Calculated properties

| crystal | space group | functional | result | experimental value |
|---|---|---|---|---|
| SiGe | Pmma | GGA-PBE | polycrystalline shear modulus in the Voigt-Reuss-Hill approximation 54.99 GPa; Hill-averaged Young's modulus 132.2 GPa | - |
| triclinic AlGa₂Li₂Ge | #1 | PET-OMat-S (machine-learned potential) | polycrystalline shear modulus in the Voigt-Reuss-Hill approximation 21.16 GPa; Hill-averaged Young's modulus 55.36 GPa; Poisson's ratio (Voigt–Reuss–Hill average) 0.308; longitudinal wave velocity of the polycrystalline aggregate 4.409 km/s; S-wave velocity of the polycrystalline material 2.323 km/s; elastic Debye temperature θD 295.9 K | - |
| Au | Fm-3m | EAM (force field) | polycrystalline shear modulus in the Voigt-Reuss-Hill approximation 27.53 GPa; Hill-averaged Young's modulus 78.29 GPa; elastic stiffness coefficient c11 186.5 GPa; elastic stiffness coefficient c12 157.5 GPa; elastic stiffness coefficient c44 42.21 GPa | shear modulus 27 GPa, Young's modulus 78 GPa (fcc), C11 186 GPa (fcc), C12 157 GPa (fcc, single crystal, 298 K), C44 40 GPa (single crystal) |
| monoclinic Sn₂TiS₆ | #12 | PET-MAD-S 1.6+D3(BJ) (machine-learned potential) | polycrystalline shear modulus in the Voigt-Reuss-Hill approximation 22.95 GPa; Hill-averaged Young's modulus 57.19 GPa; Poisson's ratio (Voigt–Reuss–Hill average) 0.246 | - |
| tetragonal B₂SbAs | #115 | AM05 | polycrystalline shear modulus in the Voigt-Reuss-Hill approximation 102.5 GPa; Hill-averaged Young's modulus 238.9 GPa; excess enthalpy over a mechanical mixture of F4̄3m BSb and F4̄3m BAs 61.71 meV atom⁻¹; Poisson's ratio (Voigt–Reuss–Hill average) 0.166; longitudinal wave velocity of the polycrystalline aggregate 6.657 km/s; S-wave velocity of the polycrystalline material 4.214 km/s | - |
| monoclinic ordered InAs₀.₆Sb₀.₄ | #8 | PET-MAD-S 1.6 (machine-learned potential) | polycrystalline shear modulus in the Voigt-Reuss-Hill approximation 23.01 GPa; Hill-averaged Young's modulus 59.85 GPa; Poisson's ratio (Voigt–Reuss–Hill average) 0.300; Vickers hardness (empirical model) 3.475 GPa; longitudinal wave velocity of the polycrystalline aggregate 3.792 km/s; S-wave velocity of the polycrystalline material 2.026 km/s | - |
| monoclinic ordered Mg₀.₅Zn₀.₅Te₀.₈₇₅Se₀.₁₂₅ | #6 | PET-OMat-S+D3(BJ) (machine-learned potential) | polycrystalline shear modulus in the Voigt-Reuss-Hill approximation 13.97 GPa; Hill-averaged Young's modulus 37.77 GPa; largest normal-mode wavenumber at the simulation cell's Brillouin-zone center 299.3 cm^-1; excess enthalpy over a mechanical mixture of P3m1 MgZnSe₂ and P3m1 MgZnTe₂ 25.39 meV atom⁻¹ | - |
| monoclinic NiCo₄Fe₂ | #12 | MEAM (force field) | polycrystalline shear modulus in the Voigt-Reuss-Hill approximation 70.67 GPa; Hill-averaged Young's modulus 189.7 GPa; Poisson's ratio (Voigt–Reuss–Hill average) 0.342; longitudinal wave velocity of the polycrystalline aggregate 5.883 km/s; S-wave velocity of the polycrystalline material 2.883 km/s; elastic Debye temperature θD 429.2 K | - |
| PdNi4 | C2/m | EAM (force field) | polycrystalline shear modulus in the Voigt-Reuss-Hill approximation 62.18 GPa; Hill-averaged Young's modulus 165.2 GPa; Poisson's ratio (Voigt–Reuss–Hill average) 0.328; longitudinal wave velocity of the polycrystalline aggregate 5.032 km/s; S-wave velocity of the polycrystalline material 2.544 km/s; elastic Debye temperature θD 373.0 K | - |
| orthorhombic ordered In₀.₁₂₅Ga₀.₆₂₅Al₀.₂₅P₀.₇₅Sb₀.₂₅ | #42 | PET-OMat-S (machine-learned potential) | polycrystalline shear modulus in the Voigt-Reuss-Hill approximation 37.93 GPa; Hill-averaged Young's modulus 95.12 GPa; largest normal-mode wavenumber at the simulation cell's Brillouin-zone center 407.5 cm^-1; excess enthalpy over a mechanical mixture of Pmm2 Ga₃AlP₃Sb and Pmm2 In₃AlP₃Sb 1.721 meV atom⁻¹; Poisson's ratio (Voigt–Reuss–Hill average) 0.254; Vickers hardness (empirical model) 5.728 GPa | - |
| cubic ordered Si₀.₃₇₅Ge₀.₆₂₅ | #215 | GGA-PBEsol | polycrystalline shear modulus in the Voigt-Reuss-Hill approximation 54.11 GPa; Hill-averaged Young's modulus 132.0 GPa; Poisson's ratio (Voigt–Reuss–Hill average) 0.219; Vickers hardness (empirical model) 8.171 GPa; longitudinal wave velocity of the polycrystalline aggregate 5.946 km/s; S-wave velocity of the polycrystalline material 3.565 km/s | - |
| Hf2ZrS2Se4 | Cm | SevenNet-0+D3(BJ) (machine-learned potential) | polycrystalline shear modulus in the Voigt-Reuss-Hill approximation 21.16 GPa; Hill-averaged Young's modulus 53.27 GPa; Poisson's ratio (Voigt–Reuss–Hill average) 0.259 | - |
| monoclinic NiPd₂IrGe₂ | #11 | GGA-PBE | polycrystalline shear modulus in the Voigt-Reuss-Hill approximation 41.79 GPa; Hill-averaged Young's modulus 115.5 GPa; Poisson's ratio (Voigt–Reuss–Hill average) 0.382; longitudinal wave velocity of the polycrystalline aggregate 4.408 km/s; S-wave velocity of the polycrystalline material 1.925 km/s; elastic Debye temperature θD 262.7 K | - |
| Sn3S2Se4 | Cm | MACE-MPA-0+D3(BJ) (machine-learned potential) | polycrystalline shear modulus in the Voigt-Reuss-Hill approximation 18.54 GPa; Hill-averaged Young's modulus 46.07 GPa; Poisson's ratio (Voigt–Reuss–Hill average) 0.243 | - |
| In2AlGaO6 | R3 | SevenNet-0 (machine-learned potential) | polycrystalline shear modulus in the Voigt-Reuss-Hill approximation 68.47 GPa; Hill-averaged Young's modulus 181.8 GPa; largest normal-mode wavenumber at the simulation cell's Brillouin-zone center 622.1 cm^-1; excess enthalpy over a mechanical mixture of R32 InAlO₃ and R32 InGaO₃ -2.058 meV atom⁻¹; Poisson's ratio (Voigt–Reuss–Hill average) 0.328; longitudinal wave velocity of the polycrystalline aggregate 6.553 km/s | - |
| monoclinic Ga₂Te₂Se | #9 | MACE-MPA-0 (machine-learned potential) | polycrystalline shear modulus in the Voigt-Reuss-Hill approximation 15.26 GPa; Hill-averaged Young's modulus 37.96 GPa; largest normal-mode wavenumber at the simulation cell's Brillouin-zone center 238.7 cm^-1; Poisson's ratio (Voigt–Reuss–Hill average) 0.243; longitudinal wave velocity of the polycrystalline aggregate 2.982 km/s; S-wave velocity of the polycrystalline material 1.736 km/s | - |